- YSc2AlN4 in P2/m: PBEsol average volume per atom 11.4 A^3/atom
- Rh in Fm-3m, cubic: PBEsol average volume per atom 13.5 A^3/atom [expt.: volume 13.75 Å³/atom (diffraction)]
- LaS in I4/mmm, tetragonal: PET-OMAD-S (machine-learned potential) average volume per atom 24.7 A^3/atom [expt.: LaS (Fm-3m): volume 24.24 Å³/atom (diffraction)]
- InGaAl2Se6 in P1: RPBE+D3 average volume per atom 26.3 A^3/atom
- WPO5 in P4/nmm, tetragonal: PBEsol average volume per atom 11.5 A^3/atom [expt.: WPO5 (Pna21): volume 13.67 Å³/atom (diffraction)]
- PtNiSi2 in Pmc21: PBEsol average volume per atom 13.3 A^3/atom
- TaNbO5 in P2/m, monoclinic: PBE average volume per atom 17.4 A^3/atom
- CsAg2Cl2I in P2_1/m, monoclinic: PBEsol average volume per atom 31.7 A^3/atom
- wurtzite MgTe: MACE-MPA-0 (machine-learned potential) average volume per atom 34.5 A^3/atom [expt.: volume 33.00 Å³/atom (diffraction)]
- ZnCdO2 in P4/mmm, tetragonal: PET-OMAD-S (machine-learned potential) average volume per atom 11.5 A^3/atom
- NiCu2 in Immm: SevenNet-0 (machine-learned potential) average volume per atom 11.4 A^3/atom
- AlIn5P2As3Sb in Cm, monoclinic: r2SCAN average volume per atom 27.5 A^3/atom
- dhcp Ag: PBEsol average volume per atom 16.6 A^3/atom [expt.: volume 18.04 Å³/atom (diffraction)]
- GaInN2 in P3m1: PBE+D3(BJ) average volume per atom 13.6 A^3/atom
- TiTaGe2Si2 in F222, orthorhombic: PET-MAD-S 1.6 (machine-learned potential) average volume per atom 14.9 A^3/atom
- Li4Ti2SiGeO10 in P-4m2, tetragonal: PBE+U average volume per atom 10.9 A^3/atom
- Ga5AlSb3P3 in Cm, monoclinic: PBE average volume per atom 25.0 A^3/atom
- Ga3AlP2As2 in Cm, monoclinic: PBE average volume per atom 22.2 A^3/atom
- WC-type VN: PBEsol average volume per atom 8.4 A^3/atom [expt.: VN (Fm-3m): volume 8.77 Å³/atom (diffraction)]
- Ba2HgBi2 in Ibam, orthorhombic: PBEsol average volume per atom 38.5 A^3/atom
- AlB3N2AsP in Cm, monoclinic: PBE average volume per atom 15.4 A^3/atom
- CdZn4S4Se in R3m, rhombohedral: PET-OMAD-S (machine-learned potential) average volume per atom 20.8 A^3/atom
- Ca3BN3 in P4/mmm, tetragonal: SevenNet-l3i5 (machine-learned potential) average volume per atom 14.9 A^3/atom [expt.: volume 14.78 Å³/atom (diffraction)]
- TlPbI3 in Cmcm, orthorhombic: PET-MAD-S 1.6 (machine-learned potential) average volume per atom 42.2 A^3/atom [expt.: volume 40.81 Å³/atom (diffraction)]
- MnFeGa2F10 in C2/m: r²SCAN+rVV10 average volume per atom 12.7 A^3/atom
- SnF4 in I4/mmm, tetragonal: rev-vdW-DF2 average volume per atom 13.4 A^3/atom [expt.: volume 13.01 Å³/atom (diffraction)]
- HfTiN2 in P-6m2, hexagonal: LDA average volume per atom 10.1 A^3/atom
- SnGeBi4Te8 in Cm, monoclinic: PBE+D3(BJ) average volume per atom 32.3 A^3/atom
- In2GaAs2Sb in Imm2, orthorhombic: PET-MAD-S 1.6 (machine-learned potential) average volume per atom 28.5 A^3/atom
- InGa4As4P in I-4, tetragonal: PET-OMat-S+D3(BJ) (machine-learned potential) average volume per atom 23.3 A^3/atom
- Ga3Al5Sb2As6 in Cm, monoclinic: r2SCAN average volume per atom 24.3 A^3/atom
- CuAl2O4 in Fd-3m: PBEsol average volume per atom 9.5 A^3/atom [expt.: volume 9.40 Å³/atom (diffraction)]